DFT results

DFT-PBEsol gives BAl3As4 (space group R3m) an elastic stiffness constant C33 of 177.4 GPa, an elastic stiffness constant C44 of 38.30 GPa, a Hill-averaged Poisson ratio of 0.267, an estimated Vickers hardness (empirical correlation) of 6.592 GPa, a longitudinal sound velocity v_l (polycrystalline) of 5.907 km/s and a polycrystalline shear wave velocity of 3.330 km/s.
DFT-PBEsol gives Sb4C3 (space group R-3m) an elastic stiffness constant C33 of 77.48 GPa, an elastic stiffness constant C44 of 23.37 GPa, a Hill-averaged Poisson ratio of 0.237, a longitudinal sound velocity v_l (polycrystalline) of 4.101 km/s, a polycrystalline shear wave velocity of 2.408 km/s and a Debye characteristic temperature from elastic data of 301.5 K.
DFT-PBEsol gives K2CdCl4 (space group I4/mmm) an elastic stiffness constant C33 of 43.26 GPa, an elastic stiffness constant C44 of 6.63 GPa, a Hill-averaged Poisson ratio of 0.328, a longitudinal sound velocity v_l (polycrystalline) of 3.647 km/s, a polycrystalline shear wave velocity of 1.844 km/s and a Debye characteristic temperature from elastic data of 199.2 K.
DFT-PBEsol gives CaCd2As2 (space group P-3m1) an elastic stiffness constant C33 of 87.43 GPa, an elastic stiffness constant C44 of 28.42 GPa, a Hill-averaged Poisson ratio of 0.261, a longitudinal sound velocity v_l (polycrystalline) of 4.105 km/s, a polycrystalline shear wave velocity of 2.334 km/s and a Debye characteristic temperature from elastic data of 269.6 K.
DFT-PBEsol gives anatase-type ZrO2 (space group I41/amd) an elastic stiffness constant C33 of 219.1 GPa, an elastic stiffness constant C44 of 18.61 GPa, a Hill-averaged Poisson ratio of 0.402, a longitudinal sound velocity v_l (polycrystalline) of 7.005 km/s, a polycrystalline shear wave velocity of 2.839 km/s and a Debye characteristic temperature from elastic data of 395.1 K. In experiments on ZrO2 (phase not stated), the Poisson's ratio is 0.3 (engineering ceramic), the longitudinal speed of sound is 7020 m/s (ceramic, sample density 5.70 g/cm3) and the transverse speed of sound is 3660 m/s, or 3.66 km/s (ceramic, sample density 5.70 g/cm3).
DFT-PBEsol predicts that scheelite-type SrMoO4 (space group I41/a) has an elastic stiffness constant C33 of 104.3 GPa, an elastic stiffness constant C44 of 33.73 GPa, a Hill-averaged Poisson ratio of 0.298, a longitudinal sound velocity v_l (polycrystalline) of 4.957 km/s, a polycrystalline shear wave velocity of 2.660 km/s and a Debye characteristic temperature from elastic data of 363.4 K. In the lab, it shows a C33 of 104.2 GPa (tetragonal), a C44 of 34.9 GPa (ultrasound velocities), a Poisson's ratio of 0.3, a longitudinal speed of sound of 5.079 km/s (Hill average from single-crystal elastic constants, ultrasonic pulse), a transverse speed of sound of 2.83 km/s (298 K, Hill average from single-crystal elastic constants, ultrasonic pulse) and a Debye temperature of 252 K (scheelite, from elastic constants).
DFT-PBEsol predicts that ScYAl2N4 (space group R3m) has an elastic stiffness constant C33 of 479.9 GPa, an elastic stiffness constant C44 of 137.8 GPa, a Hill-averaged Poisson ratio of 0.237, a longitudinal sound velocity v_l (polycrystalline) of 9.025 km/s, a polycrystalline shear wave velocity of 5.297 km/s and a Debye characteristic temperature from elastic data of 798.1 K.
DFT-PBEsol predicts that Hf2ZrNbN4 (space group I-4m2) has an elastic stiffness constant C33 of 645.4 GPa, an elastic stiffness constant C44 of 116.6 GPa, a Hill-averaged Poisson ratio of 0.263, a longitudinal sound velocity v_l (polycrystalline) of 6.797 km/s, a polycrystalline shear wave velocity of 3.853 km/s and a Debye characteristic temperature from elastic data of 568.7 K.
DFT (LDA) predicts that wurtzite BP (under an applied pressure of 16 GPa) has an elastic stiffness constant C33 of 584.7 GPa, an elastic stiffness constant C44 of 145.2 GPa, a Hill-averaged Poisson ratio of 0.186, a longitudinal sound velocity v_l (polycrystalline) of 12.06 km/s, a polycrystalline shear wave velocity of 7.488 km/s and a Debye characteristic temperature from elastic data of 1122 K. Experiment gives BP (F-43m) at ambient pressure a Poisson's ratio of 0.19 and a Debye temperature of 985 K.
DFT-PBEsol predicts that 3R-AgInO2 (-0.5% (0001) biaxial strain) has an elastic stiffness constant C33 of 327.8 GPa, an elastic stiffness constant C44 of 10.64 GPa, a total energy per atom referenced to zero strain of 0.629 meV atom⁻¹, an average in-plane stress (σ_xx + σ_yy)/2 (tensile > 0) of -0.981 GPa and a Hill-averaged Poisson ratio of 0.386.
PBE+D3(BJ) predicts that 1T-SnS2 has an elastic stiffness constant C33 of 31.01 GPa, an elastic stiffness constant C44 of 11.57 GPa and a Hill-averaged Poisson ratio of 0.235. As measured, it has a C33 of 39 GPa (2H (also labelled 1T), trigonal berndtite, single crystal, 295 K, rho*v_L^2 from time-domain Brillouin scattering velocity).
DFT-PBEsol gives HfWAlC (space group P-6m2) an elastic stiffness constant C33 of 300.1 GPa, an elastic stiffness constant C44 of 134.7 GPa, a Hill-averaged Poisson ratio of 0.234, a longitudinal sound velocity v_l (polycrystalline) of 5.426 km/s, a polycrystalline shear wave velocity of 3.196 km/s and a Debye characteristic temperature from elastic data of 433.0 K.
DFT-PBEsol gives YSeH (space group P-6m2) an elastic stiffness constant C33 of 191.7 GPa, an elastic stiffness constant C44 of 72.28 GPa, a Hill-averaged Poisson ratio of 0.191, a longitudinal sound velocity v_l (polycrystalline) of 5.622 km/s, a polycrystalline shear wave velocity of 3.475 km/s and a Debye characteristic temperature from elastic data of 453.0 K.
DFT-PBEsol predicts that wurtzite MgTe (space group P63mc) has an elastic stiffness constant C33 of 56.23 GPa, an elastic stiffness constant C44 of 9.85 GPa, a Hill-averaged Poisson ratio of 0.362, a longitudinal sound velocity v_l (polycrystalline) of 3.687 km/s, a polycrystalline shear wave velocity of 1.717 km/s and a Debye characteristic temperature from elastic data of 178.7 K.
DFT-PBEsol gives Ti2HfC3 (space group I4/mmm) an elastic stiffness constant C33 of 549.0 GPa, an elastic stiffness constant C44 of 167.2 GPa, an intraband plasma frequency ω_p (isotropic average) of 2.857 eV, a Drude plasma frequency for light polarized in the basal plane of 2.754 eV, a bulk resistivity × MFP, directional mean of 34.20 10⁻¹⁶ Ω m² and an in-plane ρ_0 × λ (⊥ c) of 35.86 10⁻¹⁶ Ω m².
DFT-PBEsol predicts that GaBAsSb (space group R3m) (+0.8% (0001) biaxial strain) has an elastic stiffness constant C33 of 186.3 GPa, an elastic stiffness constant C44 of 48.93 GPa, a total energy per atom referenced to zero strain of 1.298 meV atom⁻¹, an average in-plane stress (σ_xx + σ_yy)/2 (tensile > 0) of 1.530 GPa, a Hill-averaged Poisson ratio of 0.206 and a longitudinal sound velocity v_l (polycrystalline) of 5.251 km/s.
DFT-PBEsol predicts that rhombohedral Al4C3 (+1% (0001) biaxial strain) has an elastic stiffness constant C33 of 362.1 GPa, an elastic stiffness constant C44 of 105.0 GPa, a total energy per atom referenced to zero strain of 2.880 meV atom⁻¹, an average in-plane stress (σ_xx + σ_yy)/2 (tensile > 0) of 4.144 GPa, a Hill-averaged Poisson ratio of 0.210 and a longitudinal sound velocity v_l (polycrystalline) of 10.17 km/s.
DFT-PBEsol gives ScInN2 (space group P3m1) an elastic stiffness constant C33 of 157.3 GPa, an elastic stiffness constant C44 of 48.94 GPa, a Hill-averaged Poisson ratio of 0.348, a longitudinal sound velocity v_l (polycrystalline) of 6.176 km/s, a polycrystalline shear wave velocity of 2.980 km/s and a Debye characteristic temperature from elastic data of 407.2 K.
DFT (r2SCAN) predicts that HfTaC2 (space group P4/nmm) has an elastic stiffness constant C33 of 653.8 GPa, an elastic stiffness constant C44 of 204.5 GPa, a Hill-averaged Poisson ratio of 0.194, a longitudinal sound velocity v_l (polycrystalline) of 6.583 km/s, a polycrystalline shear wave velocity of 4.055 km/s and a Debye characteristic temperature from elastic data of 586.1 K.
DFT-PBEsol predicts that GeSi3 (space group P-4m2) has an elastic stiffness constant C33 of 145.9 GPa, an elastic stiffness constant C44 of 71.53 GPa, a Hill-averaged Poisson ratio of 0.224, an estimated Vickers hardness (empirical correlation) of 8.945 GPa, a longitudinal sound velocity v_l (polycrystalline) of 7.264 km/s and a polycrystalline shear wave velocity of 4.333 km/s.
DFT-PBEsol predicts that TiTaNbC3 (space group I4mm) has an elastic stiffness constant C33 of 686.6 GPa, an elastic stiffness constant C44 of 184.2 GPa, a Hill-averaged Poisson ratio of 0.214, a longitudinal sound velocity v_l (polycrystalline) of 8.069 km/s, a polycrystalline shear wave velocity of 4.865 km/s and a Debye characteristic temperature from elastic data of 727.6 K.
DFT-PBEsol gives AlB2-type ScB2 an elastic stiffness constant C33 of 384.3 GPa, an elastic stiffness constant C44 of 194.8 GPa, a highest Gamma-point phonon wavenumber of the calculated cell of 766.5 cm⁻¹, a Hill-averaged Poisson ratio of 0.121, a longitudinal sound velocity v_l (polycrystalline) of 11.23 km/s and a polycrystalline shear wave velocity of 7.370 km/s.
DFT-PBEsol predicts that PtS (space group P42/mmc) (at 2.5 GPa) has an elastic stiffness constant C33 of 349.2 GPa, an elastic stiffness constant C44 of 26.26 GPa, a Hill-averaged Poisson ratio of 0.407, a longitudinal sound velocity v_l (polycrystalline) of 4.410 km/s, a polycrystalline shear wave velocity of 1.748 km/s and a Debye characteristic temperature from elastic data of 225.2 K.
DFT-PBEsol gives Cs2PdC2 (space group P-3m1) an elastic stiffness constant C33 of 225.7 GPa, an elastic stiffness constant C44 of 4.24 GPa and a Hill-averaged Poisson ratio of 0.324.
DFT-PBEsol gives RhCuAl2 (space group P3m1) an elastic stiffness constant C33 of 266.4 GPa, an elastic stiffness constant C44 of 39.85 GPa, an intraband plasma frequency ω_p (isotropic average) of 6.312 eV, a Drude plasma frequency for light polarized in the basal plane of 6.275 eV, an ω_p ∥ c of 6.387 eV and a bulk resistivity × MFP, directional mean of 8.619 10⁻¹⁶ Ω m².
DFT-PBEsol gives ScAlN2 (space group R-3m) (-1.6% biaxial strain in the (0001) plane) an elastic stiffness constant C33 of 557.0 GPa, an elastic stiffness constant C44 of 156.6 GPa, a total energy per atom referenced to zero strain of 9.263 meV atom⁻¹, an average in-plane stress (σ_xx + σ_yy)/2 (tensile > 0) of -9.701 GPa, a Hill-averaged Poisson ratio of 0.219 and a longitudinal sound velocity v_l (polycrystalline) of 10.66 km/s.
DFT-PBEsol gives WTaGe2Si2 (space group P4mm) an elastic stiffness constant C33 of 423.4 GPa, an elastic stiffness constant C44 of 189.8 GPa, an intraband plasma frequency ω_p (isotropic average) of 3.883 eV, a Drude plasma frequency for light polarized in the basal plane of 4.474 eV, a bulk resistivity × MFP, directional mean of 21.52 10⁻¹⁶ Ω m² and an in-plane ρ_0 × λ (⊥ c) of 16.33 10⁻¹⁶ Ω m².
DFT (r2SCAN) gives TaWMoP3 (space group P3m1) an elastic stiffness constant C33 of 488.6 GPa, an elastic stiffness constant C44 of 191.4 GPa, an intraband plasma frequency ω_p (isotropic average) of 4.525 eV, a Drude plasma frequency for light polarized in the basal plane of 4.114 eV, an ω_p ∥ c of 5.251 eV and a bulk resistivity × MFP, directional mean of 12.95 10⁻¹⁶ Ω m².
DFT-PBEsol gives Ta3NbC4 (space group I4/mmm) an elastic stiffness constant C33 of 779.1 GPa, an elastic stiffness constant C44 of 185.1 GPa, a Hill-averaged Poisson ratio of 0.219, a longitudinal sound velocity v_l (polycrystalline) of 7.101 km/s, a polycrystalline shear wave velocity of 4.261 km/s and a Debye characteristic temperature from elastic data of 631.8 K.
DFT (r2SCAN) gives CuAlSe2 (space group R-3m) an elastic stiffness constant C33 of 253.9 GPa, an elastic stiffness constant C44 of 4.26 GPa and a Hill-averaged Poisson ratio of 0.367.
DFT (r2SCAN) gives Ta2Mo2CN (space group I-4m2) an elastic stiffness constant C33 of 450.5 GPa, an elastic stiffness constant C44 of 135.0 GPa, an intraband plasma frequency ω_p (isotropic average) of 4.448 eV, a Drude plasma frequency for light polarized in the basal plane of 4.391 eV, an ω_p ∥ c of 4.561 eV and a bulk resistivity × MFP, directional mean of 12.00 10⁻¹⁶ Ω m².
DFT-PBEsol predicts that MgCdS2 (space group P3m1) has an elastic stiffness constant C33 of 88.99 GPa, an elastic stiffness constant C44 of 15.24 GPa, a Hill-averaged Poisson ratio of 0.369, a longitudinal sound velocity v_l (polycrystalline) of 4.836 km/s, a polycrystalline shear wave velocity of 2.206 km/s and a Debye characteristic temperature from elastic data of 257.9 K.